Tl4SSe (C2/m), (010) surface, 4.4 Å film by hybrid DFT (HSE06) => calculated smallest direct gap 1.708 eV
InZnCo₂Ir₂Ti₂ (P4̄m2), germanium substituting for indium (GeIn), site fraction 1/4 by PET-OMat-S (machine-learned potential) => substitution energy -0.77 eV
CaNiSi3 (I4mm) by DFT-PBEsol => elastic constant C33 189.6 GPa, elastic constant C44 70.10 GPa, Poisson's ratio (Hill average) 0.271, longitudinal speed of sound in a polycrystal 6.874 km/s, transverse speed of sound in a polycrystal 3.852 km/s, elastic Debye temperature 509.4 K
CoPS (Pca2₁), (100)-oriented surface, slab thickness = 5.3 Å by DFT-PBEsol => work function 4.63 eV
alpha2-AlTi₃, strontium substituting for titanium (SrTi), site fraction 1/18 by DFT-PBEsol => net spin moment of the cell 0.001 μB, largest spin moment on one atom 0.000 μB
Li₃Sb (Immm) by hybrid DFT (HSE06) => calculated band gap 1.18 eV; vs experiment: Li3Sb (α, Na3As type, P63/mmc): band gap 1.0 eV (thermal gap, approximate)
Co3Zn (P4/mmm), (110) surface, 3.6 Å film by DFT (r2SCAN) => work function 4.46 eV
Ta2WMoP4 (P-6m2) by DFT-PBEsol => density of states within about 0.4 eV of the Fermi level 0.411 states/eV per atom
CdRb₂F₄ (I4/mmm) by DFT-PBEsol => lowest optical phonon at the zone centre (negative if imaginary) 45.73 cm⁻¹
Ag₃AsSe₄ (Pmn2₁), (100)-oriented surface, slab thickness = 8.0 Å by DFT (LDA) (remark: doubtful: it includes the strain energy of another functional's geometry) => surface energy 0.30 J/m²
Ag₂Pd₉Cr (P4/mmm), cadmium substituting for palladium (CdPd) (site 1 of 4), site fraction 1/18 by PBEsol+DMFT (remark: not the ground state) => largest lasting moment of a d shell in the paramagnet 4.240 μB, largest instantaneous moment of a d shell 4.337 μB
InZnIrBa (R3m) by optB88-vdW => density of states within about 0.4 eV of the Fermi level 0.580 states/eV per atom
In₃P₂Sb (Cmc2₁) by DFT (r2SCAN) => electron effective mass 0.04 electron masses
Ga₂Se₂Te (I4₁md), arsenic substituting for tellurium (AsTe), site fraction 1/6 by DFT-PBEsol => substitution energy 1.34 eV
LiNa₄I₅ (Immm) by BEEF-vdW (remark: doubtful: it includes the strain energy of another functional's geometry) => formation energy -1.44 eV per atom
Al2TeSe4 (I4/m), neutral Se-on-Te antisite, 28-atom cell by hybrid DFT (HSE06) => calculated widest gap near the Fermi level 2.210 eV, calculated gap between filled and empty levels 2.210 eV
stannite CdCu₂GeSe₄ by hybrid DFT (HSE06) (remark: doubtful) => calculated widest gap near the Fermi level 0.925 eV; vs experiment: band gap 1.14 eV (powder, external quantum efficiency edge)
Rh₅V₄ (I4/mmm), (110)-oriented surface, slab thickness = 11.3 Å by DFT-PBEsol => calculated band gap 0.00 eV
TiWO₄ (Pmc2₁), (110)-oriented surface, slab thickness = 7.2 Å by r2SCAN+rVV10 => electron affinity 4.44 eV
Mg₅Sr (P6/mmm), neutral hydrogen interstitial (Hᵢ), 72-atom simulation cell by DFT (LDA) => density of states within about 0.4 eV of the Fermi level 0.586 states/eV per atom
Hf₄C₃N (P4/mmm), (110)-oriented surface, slab thickness = 6.9 Å by PET-MAD-S 1.6 (machine-learned potential) => surface energy 1.82 J/m²
PtSnHfSe₆ (R3), two-dimensional crystal, 3-layer by r2SCAN+rVV10 => electron affinity 4.93 eV
InMn₄Hf (F4̄3m), tantalum substituting for hafnium (TaHf), site fraction 1/4 by optPBE-vdW (remark: doubtful: it includes the strain energy of another functional's geometry) => substitution energy 0.65 eV
NbVW2Si2C6 (Cm) by DFT-PBEsol (remark: doubtful: the cell and its end members may not have kept one structure) => energy of mixing from NbWSiC3 and VWSiC3 in the P3m1 structure -11.15 meV/atom
ScLuS₂Br₂ (Pmm2) by MACE-MPA-0+D3(BJ) (machine-learned potential) => formation energy -2.14 eV per atom
Ti6RhCu (I4/mmm), (100) surface, 10.6 Å film by DFT (r2SCAN) => work function 4.06 eV
Ag₂SrTe₂ (I4/mmm) by DFT (LDA) => elastic constant C13 39.62 GPa, elastic constant C33 108.5 GPa, elastic constant C44 11.15 GPa, Poisson's ratio (Hill average) 0.352, longitudinal speed of sound in a polycrystal 3.385 km/s, transverse speed of sound in a polycrystal 1.616 km/s
Au (Im3̄m), (311)-oriented surface, slab thickness = 12.2 Å by HISS => calculated band gap 0.00 eV; vs experiment: bulk Au (Fm-3m): band gap 0 eV (a metal, no gap)
Zr₃C₂O (C2/m), (010)-oriented surface, slab thickness = 9.8 Å by SevenNet-0 (machine-learned potential) => surface energy 1.80 J/m²
AlB2-type YB₂ by DFT-PBEsol => volume 11.8 Å³ per atom; vs experiment: volume 11.98 Å³/atom (diffraction)
Na₆OTe₂ (P3̄m1), (101̄0)-oriented surface, slab thickness = 11.8 Å by hybrid DFT (HSE06) => electron affinity 2.90 eV
TeO₃, two-dimensional crystal by hybrid DFT (HSE06) => electron affinity 6.17 eV